According to PET-OMat-S (machine-learned potential), RhCoAs2 (P-3m1) has a volume per atom of 15.1 Å³/atom. According to CHGNet 0.3.0 (machine-learned potential), CuK2C2O6 (Fdd2) has a volume per atom of 15.0 Å³/atom. In experiments on it, the volume is 14.11 Å³/atom (diffraction). According to SevenNet-l3i5 (machine-learned potential), Ag2LiF4 (Fd-3m) has a volume per atom of 14.6 Å³/atom. According to r2SCAN+D3(BJ), TeBr4 (I41/amd) has a volume per atom of 34.3 Å³/atom. According to SevenNet-0 (machine-learned potential), Cu3TeF8 (C222) (remark: doubtful: it relaxed to a cell whose proportions differ from the given one's by over 8%) has a volume per atom of 16.0 Å³/atom. According to PET-OMat-S (machine-learned potential), SnMg2SiN4 (I-42m) (-0.5% axial strain in the [001] direction) has a volume per atom of 12.4 Å³/atom. According to PBEsol, Ba2CoCuN2 (Pmmm) has a volume per atom of 18.4 Å³/atom. According to rev-vdW-DF2, TiZr2Se3Te3 (P3m1) has a volume per atom of 26.3 Å³/atom.